Computed values

compound, symmetry, system, expt., functional, atomic volume [Å³/atom]
rock-salt lanthanum antimonide, -, -, volume 34.35 Å³/atom (diffraction), PBEsol, 34
W2NbCrN4, P3m1, (0001) in-plane biaxial strain of -2%, -, r²SCAN, 10
Ni2Pt2GeSi3, Pm, -, -, SevenNet-0 (machine-learned potential), 14
Au10CdSn, C2, (001) in-plane biaxial strain of -0.75%, -, SevenNet-l3i5 (machine-learned potential), 19
TiTaVSi6, P2, (100) in-plane biaxial strain of +2%, -, PBEsol, 14
EuZnSe2, Pnma, -, -, PBE+U, 26
NiCu3Al3, Cm, -0.75% uniaxial strain along [010], -, PET-OMat-S (machine-learned potential), 13
CaF2-type cobalt disilicide, -, -, volume 12.87 Å³/atom (diffraction), MACE-MPA-0 (machine-learned potential), 13
ordered Mg0.25Zn0.75O, P3m1, -, -, PBEsol, 12
ordered ZnS0.2Te0.8, R3m, -, -, MACE-MPA-0 (machine-learned potential), 28
Cu2SbBr, P3m1, -, -, LDA, 23
Ruddlesden-Popper barium orthostannate, -, (001) in-plane biaxial strain of -1.5%, unstrained Ba2SnO4 (I4/mmm): volume 16.17 Å³/atom (diffraction), PET-OMat-S (machine-learned potential), 17
Ga2AlAs2Sb, P3m1, -, -, PET-OMat-S (machine-learned potential), 26
InGa4AlSb6, Cm, (001) in-plane biaxial strain of -3%, -, PET-OMat-S (machine-learned potential), 30
CoPbH3, Cmcm, (010) in-plane biaxial strain of -1.2%, -, r2SCAN+rVV10, 11
RbRe2O6, Fd-3m, -, -, PBEsol, 15